First-principles data

PBEsol run on NiAs-type NbS (space group P63/mmc), +1% biaxial strain in the (0001) plane finished: volume = 15 A^3/atom [measured: unstrained NbS (P63/mmc): volume = 15.42 Å³/atom (diffraction)]
GFN1-xTB (tight binding) run on trigonal Sn3Ge5 (space group P3m1, trigonal) finished: volume = 27 A^3/atom
SevenNet-0 (machine-learned potential) run on cubic Pd2NiAg (space group F-43m, cubic), at a pressure of 10 GPa finished: volume = 14 A^3/atom
PBEsol run on PtNiGeSi (space group Pm) finished: volume = 14 A^3/atom
PBEsol run on cubic perovskite calcium manganese oxide, at a pressure of 5 GPa finished: volume = 10 A^3/atom
SevenNet-l3i5+D3(BJ) (machine-learned potential) run on 3R-moly disulfide (space group R3m, rhombohedral), (0001) biaxial strain, ε = -1.5% finished: volume = 17 A^3/atom [measured: unstrained MoS2 (R3m): volume = 17.73 Å³/atom (diffraction)]
PBE run on trigonal TiTaNb4N6 (space group P3m1, trigonal) finished: volume = 11 A^3/atom
PET-OMAD-S (machine-learned potential) run on tetragonal Fe2Si3 (space group P-4c2, tetragonal), (001) biaxial strain, ε = +0.75% finished: volume = 12 A^3/atom
optB88-vdW run on rhombohedral Cd2SeTe (space group R3m, rhombohedral) finished: volume = 33 A^3/atom
PBE run on tetragonal lithium iron(II) phosphate (space group I-4, tetragonal), spin-polarized, FM finished: volume = 12 A^3/atom [measured: LiFePO4 (Pnma): volume = 10.40 Å³/atom (293 K, diffraction)]
PBEsol run on Rh5Ga2As (space group Pbam) finished: volume = 14 A^3/atom
PET-OMAD-S+D3(BJ) (machine-learned potential) run on trigonal Hf4ZrS2Se8 (space group P-3m1, trigonal), at a pressure of 6 GPa finished: volume = 20 A^3/atom